Calculated properties

alpha-As$_{2}$BaZn$_{2}$ | MS2 | lattice parameter a: 9.893 Å | b-axis length: 4.222 Å | cell length c: 10.809 Å [experiment: a = 10.01, b = 4.246, c = 10.91 Å (diffraction, on the paper's own axes)]
wurtzite cuprous hydride | revPBE+D3 | lattice parameter a: 2.777 Å | cell length c: 4.455 Å [experiment: a = 2.893, c = 4.614 Å (wurtzite)]
K3SbS4 (Cmc21) | vdW-DF-cx | lattice parameter a: 10.596 Å | b-axis length: 11.231 Å | cell length c: 7.658 Å [experiment: a = 10.731, b = 11.279, c = 7.709 Å (powder, 295 K, synchrotron X-ray diffraction, on the paper's own axes)]
full-Heusler Ru$_{2}$SiV | PBEsol | lattice parameter a: 5.871 Å
alpha-Ta2C (P-3m1) | HSE06+D3 | lattice parameter a: 3.073 Å | cell length c: 4.880 Å [experiment: a = 3.104, c = 4.941 Å (Mo2C type, pseudohexagonal)]
L12-ordered CoPt$_{3}$ | revPBE+D3 | lattice parameter a: 3.826 Å [experiment: a = 3.831 Å (Cu3Au (L1_2) type, ordered at 700 C)]
arsenous iodide (R$\bar{3}$) | HSE06+D3 | lattice parameter a: 7.036 Å | cell length c: 19.963 Å [experiment: a = 7.187, c = 21.39 Å (BiI3 type, rhombohedral, hexagonal axes)]
Ti2Ag (I4/mmm) | r2SCAN | lattice parameter a: 2.936 Å | cell length c: 11.887 Å [experiment: a = 2.95 Å (MoSi2 type (C11b))]
RbCuZrS3 (Cmcm) | r²SCAN0 | lattice parameter a: 3.765 Å | b-axis length: 14.699 Å | cell length c: 9.819 Å [experiment: a = 3.76 Å (single crystal, 293 K, single-crystal X-ray diffraction, on the paper's own axes)]
mercury indium selenide (I$\bar{4}$) | HSE06 | lattice parameter a: 5.952 Å | cell length c: 11.682 Å [experiment: a = 5.764, c = 11.8 Å (defect chalcopyrite, 298 K)]
half-Heusler BiGdPd | vdW-DF-cx | lattice parameter a: 6.680 Å [experiment: a = 6.691 Å (300 K, powder X-ray diffraction)]
yttrium chromate(V) (I4$_{1}$/amd) | revPBE | lattice parameter a: 7.234 Å | cell length c: 6.305 Å [experiment: a = 7.112, c = 6.251 Å (diffraction)]